{"formula": "Mn2CoSb", "sg": "F-43m", "xc": "PBEsol", "density of states within about 0.2 eV of the Fermi level [states/eV per atom]": 0.790, "mean Fermi velocity [10⁵ m/s]": 1.268, "spin polarisation near the Fermi level [%]": 95.63, "largest spin moment on one atom [μB]": 2.948}
{"formula": "Ba2CuAg3O4", "sg": "C2/m", "xc": "MS2", "remark": "doubtful: it includes the strain energy of another functional's geometry", "energy of mixing from BaCu2O2 and BaAg2O2 in the I41/amd structure [meV/atom]": -3.299}
{"formula": "Ca4La2As3O2(1 0 1)", "sg": "I4/mmm", "case": "13.3 Å thin film", "xc": "r²SCAN", "mean distance to the nearest neighbour [Å]": 2.541, "distance between the film's outermost nuclei [Å]": 13.02, "shortest distance between two atoms [Å]": 2.276}
{"formula": "TiGeO4", "sg": "P21/c", "case": "(001) surface, 9.8 Å film", "xc": "AM05", "remark": "doubtful: it includes the strain energy of another functional's geometry", "surface energy [J/m2]": 1.1}
{"formula": "TaFe4Zn", "sg": "F-43m", "xc": "PBEsol", "density of states within about 0.4 eV of the Fermi level [states/eV per atom]": 0.812, "spin polarisation near the Fermi level [%]": -9.71, "largest spin moment on one atom [μB]": 1.541}
{"formula": "LiSr3Ru2O9", "sg": "P-3", "case": "substitutional barium impurity at the strontium site (Ba_Sr) (site 1 of 2), site fraction 1/9", "xc": "r²SCAN", "remark": "doubtful: the cell's symmetry or starting geometry may have kept it from a lower structure", "mean distance from the doped site to its 12 nearest neighbours [Å]": 2.802}
{"formula": "CaRhCoP2", "sg": "I-4m2", "case": "neutral P-on-Rh antisite, 25-atom cell, from the pure elements", "xc": "r2SCAN+rVV10", "remark": "doubtful: it includes the strain energy of another functional's geometry", "defect formation energy [eV]": 3.3}
{"formula": "Zr2Sn2S5Se3", "sg": "P3m1", "case": "substitutional arsenic impurity at the sulfur site (As_S) (site 4 of 5), site fraction 1/20", "xc": "rVV10", "substitution energy [eV]": 2.7}
{"formula": "Th2N2Se", "sg": "P-3m1", "case": "substitutional antimony impurity at the selenium site (Sb_Se), site fraction 1/6", "xc": "r2SCAN+D4", "remark": "doubtful: it includes the strain energy of another functional's geometry", "substitution energy [eV]": 3.7}
{"formula": "Si2Se", "case": "neutral Se-on-Si antisite (next to 2 Se and 2 Si) in a sheet, 24-atom cell", "xc": "optPBE-vdW", "remark": "doubtful", "electron affinity [eV]": 4.9}
{"formula": "WTi3Mo2C6", "sg": "C2/m", "case": "neutral titanium-site vacancy (V_Ti) (site 2 of 2), pure-element reservoirs, 36-atom supercell", "xc": "r2SCAN+SOC", "remark": "doubtful: it includes the strain energy of another functional's geometry", "defect formation energy [eV]": 5.3}
{"formula": "HgZn3S3Te", "sg": "R3m", "case": "neutral sulfur-site vacancy (V_S) (site 3 of 3), pure-element reservoirs, 32-atom supercell", "xc": "OFR2", "remark": "doubtful: it includes the strain energy of another functional's geometry", "defect formation energy [eV]": 4.0}
{"formula": "Ag4Zn5Al(1 1 0)", "sg": "P4/mmm", "case": "3.9 Å thin film", "xc": "r²SCAN", "remark": "doubtful", "density of states within about 0.2 eV of the Fermi level [states/eV per atom]": 0.290}
{"formula": "SrRh2Zn2(1 0 0)", "sg": "I4/mmm", "case": "8.5 Å thin film", "xc": "r²SCAN", "work function [eV]": 3.7}
{"formula": "HfTi3Pd2", "sg": "P4mm", "xc": "r2SCAN+rVV10", "volume [Å³/atom]": 17}
{"formula": "VNi(1 1 0)", "sg": "P4/mmm", "case": "10.6 Å thin film", "xc": "MS-B86bl", "remark": "doubtful: it includes the strain energy of another functional's geometry", "surface energy [J/m2]": 2.9}
{"formula": "Mn3FeBC3", "sg": "Pm", "xc": "PBEsol", "remark": "doubtful: the cell and its end members may not have kept one structure", "energy of mixing from Mn3FeB4 and Mn3FeC4 in the Pm structure [meV/atom]": -27.94}
{"formula": "CaIn2Ir4Sn4(0 0 1)", "sg": "I-42m", "case": "9.6 Å thin film", "xc": "PBEsol", "computed band gap [eV]": 0.0}
{"formula": "filled skutterudite Co4SnSb12", "case": "neutral cobalt-site vacancy (V_Co), pure-element reservoirs, 34-atom supercell", "xc": "r2SCAN+rVV10", "remark": "doubtful", "defect formation energy [eV]": 1.4}
{"formula": "La4RhAg3", "sg": "Pmm2", "xc": "HISS", "computed band gap [eV]": 0.0}
{"formula": "CoGeO3 (cobalt metagermanate)", "sg": "C2/c", "xc": "HSE06", "volume [Å³/atom]": 11, "experimental value": "volume 11.11 Å³/atom (diffraction)"}
{"formula": "Y2OS2", "sg": "P21/c", "case": "(001) surface, 6.7 Å film", "xc": "GAM", "remark": "doubtful: it includes the strain energy of another functional's geometry", "surface energy [J/m2]": 0.6}
{"formula": "CaCu7O12", "sg": "Im-3", "xc": "r²SCAN", "density of states within about 0.4 eV of the Fermi level [states/eV per atom]": 0.412}
{"formula": "TaNb2Ru5", "sg": "Pbam", "xc": "HSEsol", "density of states within about 0.4 eV of the Fermi level [states/eV per atom]": 0.330}
{"formula": "MgMnCu2S4", "sg": "I-42m", "case": "substitutional indium impurity at the copper site (In_Cu), site fraction 1/8", "xc": "LDA", "density of states within about 0.4 eV of the Fermi level [states/eV per atom]": 0.342, "spin polarisation near the Fermi level [%]": 91.46, "net spin moment of the cell [μB]": 14.01, "largest spin moment on one atom [μB]": 3.438}
{"formula": "La2Pd2ZnSn", "sg": "Pmc2_1", "xc": "PET-MAD-S 1.6 (machine-learned potential)", "shear modulus (Hill average) [GPa]": 17.35, "Young's modulus (Hill average) [GPa]": 47.19, "highest zone-centre vibration of the computed cell [cm⁻¹]": 159.8, "energy of mixing from LaPdZn and LaPdSn in the Pnma structure [meV/atom]": 24.43, "Poisson's ratio (Hill average)": 0.360, "longitudinal speed of sound in a polycrystal [km/s]": 3.145}
{"formula": "Pt3Te2(10-10)", "sg": "R32", "case": "7.8 Å thin film", "xc": "LDA", "work function [eV]": 4.9}
{"formula": "InNbO4 (indium orthoniobate)", "sg": "C2", "xc": "r²SCAN", "hole mass (harmonic mean over directions) [m_e]": 3.125}
{"formula": "Hf2ZnC(11-20)", "sg": "R-3m", "case": "6.5 Å thin film", "xc": "r2SCAN+D3(BJ)", "surface energy [J/m2]": 2.7}
{"formula": "LaIrPtGa2", "sg": "Cmme", "case": "Sn substituting for Ga (5-fold site), 1 in 12", "xc": "optB88-vdW", "remark": "doubtful: it includes the strain energy of another functional's geometry", "substitution energy [eV]": 1.1}
{"formula": "In3Ga3P4As2", "sg": "Pmm2", "case": "neutral In vacancy (next to 2 As and 2 P), 24-atom cell, from the pure elements", "xc": "r²SCAN", "defect formation energy [eV]": 2.9}
{"formula": "CsVSSe2", "sg": "P-1", "case": "(010) surface, 19.7 Å film", "xc": "HSE06", "net moment [μB/atom]": 0.3}